formula & space group & case & method & remark & result & measured \\
\hline
AgTiZr & I4mm & - & r²SCAN+SOC & - & V/N 19.1 Å³ per atom & - \\
Au3C6Li2Na & R32 & - & WC & doubtful: it includes the strain energy of another functional's geometry & heat of formation 0.33 eV/atom & - \\
BiBrSe & P6_3mc & +2.25% biaxial strain parallel to (0001) & RS-DDH+SOC & - & theoretical energy band gap 1.15 eV & unstrained BiBrSe (Pnma): optical gap 1.54 eV (light polarised E perpendicular to c) \\
PTa & I4_1md & +0.8% biaxial strain parallel to (001) & r²SCAN+SOC & - & E_strained − E_unstrained 2.567 meV per atom; half-trace of the in-plane stress tensor (compression negative) 3.234 GPa & - \\
Be5MgS4Te2 & P3m1 & - & PBEsol & without LO-TO splitting & highest-frequency Γ mode without LO–TO splitting 629 1/cm & - \\
Rh2TiV3 & P4mm & - & optB88-vdW & - & near-Fermi-level density of states (DOS, window half-width ≈ 0.2 eV) 1.230 states/eV per atom & - \\
BTiW & Cmcm & - & r²SCAN+SOC & - & V/N 12.3 Å³ per atom & - \\
Cl2FLa & C2/c & - & PBEsol & without LO-TO splitting & highest-frequency Γ mode without LO–TO splitting 426 1/cm & - \\
Ge & Cmmm & - & SG4 & - & V/N 18.1 Å³ per atom & Ge (Fd-3m): volume 22.64 Å³/atom (298 K, diffraction) \\
Cd4MgSeTe4 & I-4m2 & - & HSE06 & without LO-TO splitting & highest-frequency Γ mode without LO–TO splitting 275 1/cm & - \\
Mg4O5Zn & Immm & - & SCAN & doubtful & reciprocal of the direction-averaged inverse hole effective mass 2.094 m_0 & - \\
Ag2Br6GeSn & R3 & uniaxial strain ε = -3% along [0001] & PET-MAD-S 1.6+D3(BJ) (machine-learned potential) & without LO-TO splitting & highest-frequency Γ mode without LO–TO splitting 192 1/cm & - \\